When Ni2GaAl (space group #225) (compare: mixture) is calculated with RPBE, the RPBE equilibrium volume is 12.56 Å³/atom and the RPBE enthalpy of formation ΔH_f at 0 K is -0.484 eV atom⁻¹.
When Bi2Ge3Te6 (space group #166) (compare: mixture) is calculated with RPBE, the RPBE equilibrium volume is 35.70 Å³/atom and the RPBE enthalpy of formation ΔH_f at 0 K is -0.133 eV atom⁻¹. When Bi2Ge3Te6 (R-3m) is measured, the formation enthalpy is -0.2515 eV/atom (powder, 298 K, EMF of concentration cells). When Bi2Ge3Te6 (R3m) is measured, the volume is 28.37 Å³/atom (diffraction).
When LaBiSb4 (space group #11) (compare: mixture) is calculated with RPBE, the RPBE equilibrium volume is 34.02 Å³/atom and the RPBE enthalpy of formation ΔH_f at 0 K is -0.414 eV atom⁻¹.
When CeOs3B2 (space group P6/mmm) (compare: mixture) is calculated with RPBE, the RPBE equilibrium volume is 13.77 Å³/atom and the RPBE enthalpy of formation ΔH_f at 0 K is -0.364 eV atom⁻¹.
When CdZrF6 (space group #225) (compare: mixture) is calculated with RPBE, the RPBE equilibrium volume is 20.28 Å³/atom and the RPBE enthalpy of formation ΔH_f at 0 K is -3.125 eV atom⁻¹.
When Y3Pd4Si4 (space group #71) (compare: mixture) is calculated with RPBE, the RPBE equilibrium volume is 18.41 Å³/atom and the RPBE enthalpy of formation ΔH_f at 0 K is -0.924 eV atom⁻¹.
When HfO2 (space group #189) (compare: structure) is calculated with RPBE, the RPBE equilibrium volume is 10.23 Å³/atom and the RPBE enthalpy of formation ΔH_f at 0 K is -3.061 eV atom⁻¹. When HfO2 (P21/c) is measured, the volume is 11.53 Å³/atom (diffraction). When HfO2 (monoclinic, P21/c) is measured, the formation enthalpy is -1144.7 kJ/mol (298 K).
When CuF3 (space group #167) (compare: mixture) is calculated with RPBE, the RPBE equilibrium volume is 13.02 Å³/atom, the RPBE enthalpy of formation ΔH_f at 0 K is -1.268 eV atom⁻¹ and the maximum local magnetic moment (RPBE) is 0.86 μB.